Simulation summary

O3-NaRhO2 [R-3m] | HSE06@PBE | computed band gap: 3.06 eV; vs lab value: band gap 1.8 eV (298 K, UV-vis diffuse reflectance)
NaNCO [R3m], (0001)-plane biaxial strain: +2.4%, cell clamped out of plane | r²SCAN | computed band gap: 4.94 eV
Zr2NbCN2 [P-3m1] | PBE | computed band gap: 0.00 eV
K2NiF4-type dibarium stannate | PBEsol | computed band gap: 2.76 eV